Calculations on RbAuF6 (rubidium gold fluoride) (space group R-3) with r2SCAN (remark: without LO-TO splitting) yield a highest optical phonon frequency at Γ of 623 1/cm.
Calculations on Sn2TaSe4Te2 (space group C2/m) (+1% biaxial strain in (001), no Poisson relaxation) with rVV10 yield a density of states within about 0.2 eV of the Fermi energy of 0.518 states/eV per atom, an elastic strain energy of 1.373 meV/atom and an average in-plane stress (tensile positive) of 0.723 GPa.
With PBEsol, we obtain for Ag2ZnPbTe4 (space group I-4) (remark: without LO-TO splitting) a highest optical phonon frequency at Γ of 174 1/cm.
With LDA, we obtain for GaAl3N2P2 (space group Pm) (+3% [001] uniaxial strain) an elastic strain energy of 6.810 meV/atom and a uniaxial stress σ (positive in tension) of 5.119 GPa.
Calculations on HgSc2Se2Te2 (space group C2) with DD-r2SCANH yield a computed direct band gap of 2.309 eV.
Calculations on CdZn2Se2Te (space group Cmc2_1) with PET-OMAD-S+D3(BJ) (machine-learned potential) yield a G_H of 21.26 GPa, an E_Hill of 56.92 GPa, a Poisson's ratio (Voigt–Reuss–Hill average) of 0.339, a v_L (polycrystal) of 3.860 km/s, a S-wave velocity of the polycrystalline material of 1.906 km/s and a Debye characteristic temperature from elastic data of 217.8 K.
With LDA, we obtain for Rb2ZnO2 (rubidium zinc oxide) (space group I4/mmm) a volume per atom of 20.5 Å³/atom. Measurements on Rb2ZnO2 (P21/c) find a volume of 21.15 Å³/atom (diffraction).
With PET-OMAD-S (machine-learned potential), we obtain for θ-Al2O3 (space group C2/m) (at p = 3 GPa) a volume per atom of 9.3 Å³/atom. In experiments on Al2O3 (C2/m) at ambient pressure, the volume is 9.37 Å³/atom (diffraction).
Calculations on Rb2K2SeS (space group Pmn2_1) (+1% biaxial strain in (010), no Poisson relaxation) with LDA yield a computed direct band gap of 1.821 eV.
Calculations on Pd2Cu2InSn (space group I4mm) (+1.6% biaxial strain in the (110) plane) with PBEsol yield a volume per atom of 16.6 Å³/atom.
With rVV10, we obtain for the Hf-Zr-Ag compound HfZr3Ag8 (space group Immm) (fixed HfZr3Pd8 cell) a density of states within about 0.4 eV of the Fermi energy of 0.478 states/eV per atom.
Calculations on InGa4N5 (indium gallium nitride) (space group I-4m2) with HSE06 yield a softest optical mode frequency at q = 0 (negative if unstable) of 102.0 1/cm.
With SevenNet-l3i5 (machine-learned potential), we obtain for Fe2PtPd (space group P4/mmm) (+0.8% biaxial strain in the (001) plane) a volume per atom of 14.1 Å³/atom.
Calculations on CaAg2 (space group Imma) with r2SCAN yield a volume per atom of 23.0 Å³/atom. Experimentally, CaAg2 (Imma) has a volume of 23.05 Å³/atom (diffraction).
With LDA, we obtain for KNa2P (potassium sodium phosphide) (space group Fm-3m) an electron effective mass of 0.13 m_0.
Calculations on RbSr2O6I (space group R-3) with r2SCAN+D4 yield an electron effective mass of 0.56 m_0.
Calculations on LaS2 (lanthanum sulfide) (space group Immm) with PBEsol yield a volume per atom of 25.4 Å³/atom. Measurements on LaS2 (Pnma) find a volume of 22.93 Å³/atom (diffraction).
With MACE-MPA-0 (machine-learned potential), we obtain for MgZr3N (magnesium zirconium nitride) (space group Pmmm) a formation energy per atom of -0.71 eV/atom.
Calculations on BaWAs3 (barium tungsten arsenide) (space group C2/m) with PET-OMAD-S (machine-learned potential) yield a volume per atom of 28.0 Å³/atom.
Calculations on Cd2Zn2S3Se (space group Cmm2) (+3.6% [010] uniaxial strain) with PBEsol yield a softest optical mode frequency at q = 0 (negative if unstable) of 52.30 1/cm.
Calculations on h-MgO (at p = 8 GPa) with PET-OMat-S (machine-learned potential) yield an average lattice thermal conductivity at 300 K of 89.84 W/mK, a 300 K lattice thermal conductivity (LTC) transverse to the c axis of 63.60 W/mK, a c-axis κ_lat at 300 K of 142.3 W/mK and an isotropic average of the lattice thermal conductivity tensor at 300 K in the absence of isotopic disorder of 97.61 W/mK. In the lab, MgO (Fm-3m) at ambient pressure shows a thermal conductivity of 42 W/(m K) (298 K) and a thermal conductivity of 60 W/(m K) (295 K). In the lab, MgO (cubic, Fm-3m) at ambient pressure shows a thermal conductivity of 37.7 W/(m K) (311 K).
With PBEsol, we obtain for the Sc-Zr-Ga compound ScZrGa4 (space group F-43m) (remark: without LO-TO splitting) a highest optical phonon frequency at Γ of 305 1/cm.
Calculations on Zr2InN (zirconium indium nitride) (space group P6_3/mmc) (biaxial ε_∥ = -1%, (11-20) plane) with PET-OMAD-S (machine-learned potential) yield a softest optical mode frequency at q = 0 (negative if unstable) of 60.37 1/cm.
With BLYP, we obtain for CaMg (space group Pm-3m) a density of states within about 0.2 eV of the Fermi energy of 0.881 states/eV per atom, an average v_F of 5.422 10⁵ m/s, a ħω_p (directional average) of 5.335 eV and a direction-averaged ρλ of 11.79 10⁻¹⁶ Ω m².
With r2SCAN, we obtain for the Ni-Cu-In compound Ni2CuIn (space group P4/mmm) a mass density of 9.479 g/cc, a mean distance to the closest neighbouring atom of 2.606 Å, a unit-cell parameter a of 3.826 Å, a unit-cell parameter c of 3.539 Å and a ⟨d⟩ from the Ni site to its 12 NNs of 2.639 Å.
With rMS-RPBEl, we obtain for HfZr2WN4 (hafnium zirconium tungsten nitride) (space group P2/m) (remark: doubtful: it includes the strain energy of another functional's geometry) a formation energy per atom of -1.14 eV/atom.
Calculations on Sr2CuZnO4 (strontium copper zinc oxide) (space group P4/mmm) (biaxial ε_∥ = +2%, (001) plane) with CHGNet 0.3.0 (machine-learned potential) (remark: without LO-TO splitting) yield a highest optical phonon frequency at Γ of 634 1/cm.
With PBEsol, we obtain for AgCuPS4 (space group I-4) (-4.5% biaxial strain in the (001) plane) a softest optical mode frequency at q = 0 (negative if unstable) of 62.58 1/cm.
Calculations on YInI4 (yttrium indium iodide) (space group C2/m) with r2SCAN+rVV10 yield a computed band gap of 1.31 eV.
With MACE-MPA-0+D3(BJ) (machine-learned potential), we obtain for Ba3In2P4 (barium indium phosphide) (space group C2/c) a volume per atom of 29.4 Å³/atom.
Calculations on D03 Cu3Al (biaxial ε_∥ = +1%, (111) plane) with r2SCAN yield a softest optical mode frequency at q = 0 (negative if unstable) of 154.5 1/cm.
Calculations on MgSiO3 (space group Ibam) with RS-DDH yield a computed direct band gap of 8.966 eV. Experimentally, MgSiO3 (enstatite, Pbca) has a band gap of 8.8 eV (300 K, normal-incidence specular reflectance).